Calculated properties

crystal  space group  functional  bulk modulus B [GPa]  measured
orthorhombic W7TcSi2  Pmma  DFT (r2SCAN)  296  -
trigonal Sc5Hg2B8  P-3m1  DFT (r2SCAN)  140  -
orthorhombic Cu2Cd3Zn4GeS10  Pmm2  r²SCAN+rVV10  74  -
Na2SbAsO6  R3  r²SCAN+rVV10  98  -
orthorhombic KTi12Sn2Bi4Sb8  Pmm2  r²SCAN+rVV10  46  -
monoclinic AgMo6Te6  C2/m  r²SCAN+D4  35  -
Na3PtO4  P2/c  DFT (r2SCAN)  82  -
monoclinic ZrSn2O4  P21/c  r²SCAN+rVV10  63  -
tetragonal Nb3Cd  P4/nmm  DFT (r2SCAN)  129  -
orthorhombic chromium molybdate  -  r²SCAN+U  43  Cr2Mo3O12 (monoclinic P2_1/a (alpha), P21/c): bulk modulus = 28.7 GPa (high-pressure synchrotron powder XRD)
tetragonal CoGa2  P4/mmm  DFT (r2SCAN)  133  -
MnIrPd  P4/nmm  DFT (r2SCAN)  191  -
tetragonal BaCaPd4Si4  P4/nmm  DFT (r2SCAN)  62  -
Ni8IrAl8Si2  R3m  DFT (r2SCAN)  180  -
monoclinic La4Si2PO8Cl  P21  r²SCAN+rVV10  53  -
cubic Ba4Bi3  I-43d  DFT (PBEsol)  28  -
orthorhombic FeNiP6  Pna21  DFT (r2SCAN)  144  -
trigonal Pb8Tb18NiI18  P-3m1  r²SCAN+rVV10  26  -
trigonal Zn2InAsTe2  P3m1  r²SCAN+rVV10  54  -
MgZr12Al3  P-6m2  DFT (r2SCAN)  96  -
orthorhombic SmCoGe2  Cmcm  DFT (r2SCAN)  102  -
Th3W4N12  Im-3  DFT (r2SCAN)  265  -
monoclinic Li2H4TeO6  C2/m  r²SCAN+D4  54  -
tetragonal cadmium diarsenide (CdAs2)  I4122  DFT (r2SCAN)  44  -